crystal & space group & case & theory & remark & formation energy from the elements [eV atom⁻¹] & measured \\
\hline
BaCuAs & Cmcm & - & PBEsol & - & -0.69 & - \\
Ti2Fe4AlGa & P4/mmm & 1 + 1 superlattice & LDA & doubtful: it includes the strain energy of another functional's geometry & -0.38 & - \\
UPS & P4/nmm, tetragonal & - & HSE06 & doubtful: it includes the strain energy of another functional's geometry & -1.54 & - \\
CaLaSe$_2$ & P4/mmm, tetragonal & - & RPA@r²SCAN & - & -2.13 & - \\
TaMoIrRh & Pmmm, orthorhombic & - & PBEsol & - & -0.42 & - \\
NiAs-type AlAs & P63/mmc & - & r2SCAN & - & -0.32 & AlAs (zincblende, F-43m): formation enthalpy = -116.3 kJ/mol (300 K) \\
In2Ga2P2AsSb & C2 & 3 + 3 superlattice & HSE06 & - & -0.33 & - \\
Cs$_3$CuAgI & P4/mmm, tetragonal & superlattice period 1 + 1 & PBEsol & - & -0.31 & - \\
TiVB2 & Amm2 & 1 + 1 superlattice & RPA@r²SCAN & - & -0.84 & - \\
Rb2Cd2SbBi & P4mm & - & OFR2 & doubtful: it includes the strain energy of another functional's geometry & -0.41 & - \\
Zn$_2$Sn$_2$Ge$_2$P$_2$BiAs & P1, triclinic & superlattice period 2 + 2 & PBEsol & - & 0.04 & - \\
Ni$_3$Pd$_3$Sn$_2$ & Pmm2, orthorhombic & superlattice period 1 + 1 & optB88-vdW & doubtful: it includes the strain energy of another functional's geometry & -0.18 & - \\
CdSbP & R3m & - & PET-OMat-S (machine-learned potential) & - & 0.15 & - \\
Li$_2$SiTe$_3$ & Imm2, orthorhombic & - & optB88-vdW & doubtful: it includes the strain energy of another functional's geometry & -0.57 & - \\
MgCo$_2$Zn$_3$SnSi & P3m1, trigonal & superlattice period 2 + 2 & TM & doubtful: it includes the strain energy of another functional's geometry & -0.11 & - \\
CaSn2Se3 & P-3m1 & - & PET-MAD-S 1.6 (machine-learned potential) & - & -1.02 & - \\
ordered Ta$_{0.5}$Nb$_{0.5}$ & R-3m, rhombohedral & - & vdW-DF-cx & doubtful: it includes the strain energy of another functional's geometry & 0.15 & - \\
Ti$_2$AlInN & P2/m, monoclinic & superlattice period 1 + 1 & PBEsol & - & -0.94 & - \\
ordered Sn$_3$Te$_{0.5}$Se$_{0.5}$ & Pmm2, orthorhombic & superlattice period 2 + 2 & SevenNet-0 (machine-learned potential) & - & -0.17 & - \\
Zr$_2$HfTiSi$_4$ & Pm, monoclinic & superlattice period 1 + 1 & PBEsol & - & -0.93 & - \\
TaTiSi & P4/nbm & 2 + 2 superlattice & r2SCAN & - & -0.69 & - \\
3R-moly disulfide & R3m, rhombohedral & - & r²SCAN+rVV10 & - & -1.07 & MoS2 (hexagonal, P63/mmc): formation enthalpy = -275.7 kJ/mol (298 K) \\
K2InGaS4 & P1 & 2 + 2 superlattice & PBEsol & - & -0.94 & - \\
FeCoSi & Pnma & - & PET-OMat-S (machine-learned potential) & - & -0.39 & - \\
HfPd & P4/nmm, tetragonal & - & PBEsol & - & -0.63 & HfPd (Cmcm): formation enthalpy = -134.8 kJ/mol (high-temperature mixing calorimetry at 1400 K) \\
1T-hafnium(IV) telluride & P-3m1, trigonal & - & rVV10 & - & -0.76 & - \\
Zr$_8$Co$_2$IrPt & P422, tetragonal & superlattice period 1 + 1 & PET-OMat-S (machine-learned potential) & - & -0.50 & - \\
RuBC & Pmm2 & 1 + 1 superlattice & MACE-MPA-0 (machine-learned potential) & - & 0.27 & - \\
Ru3AsP & P3m1 & 1 + 1 superlattice & HSE06 & - & -0.47 & - \\
Rb2Sn2AsBi & P3m1 & - & WC & - & -0.30 & - \\
ScNbN$_2$ & R3m, rhombohedral & - & PET-MAD-S 1.6 (machine-learned potential) & - & -1.80 & - \\
ordered Ta$_{0.5}$Nb$_{0.5}$V$_2$ & F-43m, cubic & - & SevenNet-l3i5 (machine-learned potential) & - & -0.07 & - \\